Task: estimate the DFT-r2SCAN result for the neutral ruthenium vacancy (V_Ru) in RuFeIr4 [No. 47] (36-site supercell).
Answer: N(E) within ~0.4 eV of E_F 0.972 states/eV per atom, spin polarization near the Fermi level -3.58 %, net spin magnetic moment per cell 16.1 μ_B and largest local spin magnetic moment μ_spin 3.076 μ_B

Task: estimate the rev-vdW-DF2 result for Sb substituting for W in TaWSe4 [P-6m2] (1 in 4).
Answer: N(E) within ~0.4 eV of E_F 0.524 states/eV per atom

Q: What does DFT-PBEsol give for In substituting for Pd (site 3 of 3) in La2Pd4GaAs3 [C222] (1 in 12)?
A: The N(E) within ~0.4 eV of E_F is 0.428 states/eV per atom.

Task: estimate the r2SCAN+rVV10 result for Cu substituting for Cr in L12 CrPt3 [Pm-3m] (1 in 8).
Answer: N(E) within ~0.4 eV of E_F 1.064 states/eV per atom, spin polarization near the Fermi level 45.04 % and largest local spin magnetic moment μ_spin 3.109 μ_B

Task: estimate the DFT-r2SCAN result for the neutral tantalum vacancy (V_Ta) in TaW3N4 [No. 25] (32-site supercell).
Answer: N(E) within ~0.4 eV of E_F 0.385 states/eV per atom

Task: estimate the DFT (LDA) result for Mg3La4Ge [No. 123].
Answer: N(E) within ~0.4 eV of E_F 1.020 states/eV per atom

Task: estimate the DFT-PBEsol result for the neutral oxygen vacancy (V_O) (next to 2 Nb and 1 Ti) in ordered Hf0.5Ti0.5NbO4 [No. 5] (36-site supercell).
Answer: N(E) within ~0.4 eV of E_F 0.418 states/eV per atom, spin polarization near the Fermi level 19.85 % and largest local spin magnetic moment μ_spin 0.213 μ_B

Task: estimate the DFT-HSE06 result for Ti8Ir2Ga [No. 12].
Answer: N(E) within ~0.4 eV of E_F 0.592 states/eV per atom

Q: What does DFT-PBEsol give for substitutional silver on the niobium site (Ag_Nb) (5-fold site) in Ba2Nb5O9 [No. 123] (on 1 of 10 sublattice sites)?
A: The N(E) within ~0.4 eV of E_F is 0.147 states/eV per atom.

Task: estimate the DFT-PBEsol result for a neutral palladium-on-yttrium antisite defect (Pd_Y) in LaYPd2 [No. 123] (32-site supercell).
Answer: N(E) within ~0.4 eV of E_F 0.710 states/eV per atom

Q: What does HSE12 give for a neutral hydrogen interstitial (H_i) in Y3PtPd2In3 [No. 157] (27-site supercell)?
A: The N(E) within ~0.4 eV of E_F is 0.470 states/eV per atom.

Q: What does OFR2 give for substitutional lead on the arsenic site (Pb_As) (site 2 of 2) in Cs2Mo3As3 [No. 187] (on 1 of 12 sublattice sites)?
A: The N(E) within ~0.4 eV of E_F is 0.543 states/eV per atom.

Q: What does r2SCAN-L give for a neutral Mg interstitial in MgAu8Al2 [P-1] (33-atom cell)?
A: The N(E) within ~0.4 eV of E_F is 0.234 states/eV per atom.

Task: estimate the DFT-PBEsol result for Ba2MgIrO6 [No. 225] (remark: not the ground state; doubtful).
Answer: N(E) within ~0.4 eV of E_F 0.376 states/eV per atom

Task: estimate the DFT-r2SCAN result for Ga substituting for Si in HfWSi [Pnma] (1 in 8).
Answer: N(E) within ~0.4 eV of E_F 0.333 states/eV per atom

Task: estimate the TM result for W substituting for In (site 1 of 2) in In3Te4 [R-3m] (1 in 12).
Answer: N(E) within ~0.4 eV of E_F 0.415 states/eV per atom

Task: estimate the r2SCAN+SOC result for a neutral La vacancy in LaZrGe [P4/nmm] (24-atom cell).
Answer: N(E) within ~0.4 eV of E_F 1.065 states/eV per atom

Q: What does DFT-PBEsol give for Ga substituting for Si in Y2RuFeSi2 [P-4m2] (1 in 8)?
A: The N(E) within ~0.4 eV of E_F is 0.864 states/eV per atom.

Q: What does DFT-HSE06 give for a neutral gold-on-arsenic antisite defect (Au_As) in SrAuAs [No. 187] (24-site supercell)?
A: The N(E) within ~0.4 eV of E_F is 0.214 states/eV per atom.

Task: estimate the DFT-PBEsol result for substitutional iron on the manganese site (Fe_Mn) (next to 6 Al and 6 Mn) in rhombohedral Mn5Al8 (on 1 of 10 sublattice sites).
Answer: N(E) within ~0.4 eV of E_F 0.666 states/eV per atom, spin polarization near the Fermi level -9.74 %, net spin magnetic moment per cell 2.192 μ_B and largest local spin magnetic moment μ_spin 1.039 μ_B

Q: What does DFT (LDA) give for substitutional nitrogen on the oxygen site (N_O) (site 1 of 2) in Ti2O3 [No. 71] (on 1 of 27 sublattice sites)?
A: The N(E) within ~0.4 eV of E_F is 0.509 states/eV per atom.

Task: estimate the SCAN+rVV10 result for a neutral As vacancy (next to 4 Ga) in Ga5Al3N6As2 [P3m1] (48-atom cell).
Answer: N(E) within ~0.4 eV of E_F 0.080 states/eV per atom

Q: What does DFT-r2SCAN give for Cu3Nb2O8 [No. 2] (remark: not the ground state)?
A: The N(E) within ~0.4 eV of E_F is 0.055 states/eV per atom, the spin polarization near the Fermi level is -6.67 % and the largest local spin magnetic moment μ_spin is 0.656 μ_B.
In the lab, it shows an ordered moment of 0.89 μB (for Cu, the larger of two copper sites' moments, at 1.6 K, by neutron diffraction, on a powder).

Task: estimate the r2SCAN-L result for ScIrCoIn [No. 216].
Answer: N(E) within ~0.4 eV of E_F 0.432 states/eV per atom